crystal	space group	system	functional	remark	K0 [GPa]	observed
LaNiAl₃	I4mm	-	GGA-PBE	-	85	-
Li₂PbNAs	P4/mmm	-	RPBE	-	53	-
Y₂ScBiO₆	R3	-	SevenNet-0 (machine-learned potential)	-	135	-
NaSb₂	Fd-3m	on the lattice of NaBi2	GGA-PBEsol	-	24	-
TiCoNiSi₆	P3m1	-	SevenNet-0 (machine-learned potential)	-	156	-
CdSb2	Pna21	-	vdW-DF-C09	-	43	-
MgBe3O4	P3m1	-	GGA-PBE	-	170	-
wurtzite InSb	P6₃mc	-	WC	-	43	InSb (zincblende, F-43m): bulk modulus 47 GPa
Cd₇ZnS₄Te₄	R3m	-	PET-OMat-S (machine-learned potential)	-	42	-
Al₃NP₂	P3m1	-	GGA-PBEsol	-	102	-
NbIrAl2	I-4m2	-	MACE-MPA-0 (machine-learned potential)	-	181	-
marcasite-type FeSe₂	Pnnm	-	r2SCAN meta-GGA	-	125	bulk modulus 121.6 GPa (marcasite type (ferroselite), single crystal, 298 K, second-order Birch-Murnaghan fit to 46 GPa, X-ray diffraction under pressure)
HfSSe	P3m1	-	PBE+D3(BJ)	-	38	-
AlScO₃	Pm-3m	-	MACE-MPA-0 (machine-learned potential)	-	216	AlScO3 (Pnma): bulk modulus 218 GPa (isothermal equation of state from diffraction to 5.2 GPa)
ZrVSi₄	F222	-	PET-OMat-S (machine-learned potential)	-	143	-
PdAu	Pm-3m	-	AM05	-	183	-
HfNF	F-43m	-	rSCAN	-	238	-
beta-HgS	F-43m	-	r2SCAN meta-GGA	-	58	HgS (P3221): bulk modulus 19.4 GPa (powder, high-pressure X-ray diffraction to 20 GPa)
Mg₃S₂Se	I-4m2	-	GGA-PBEsol	-	54	-
TiSe₂	P-3m1	on the lattice of HfSe2	optB88-vdW	-	15	-
YCdInO4	R3m	-	SevenNet-0 (machine-learned potential)	-	112	-
YGa₂AlN₄	P-42m	-	PET-OMat-S (machine-learned potential)	-	147	-
Pt₃RhAl₄	R3	-	MACE-MPA-0 (machine-learned potential)	-	185	-
Cr4C3N	Pm-3m	-	GGA-PBEsol	not the ground state	287	-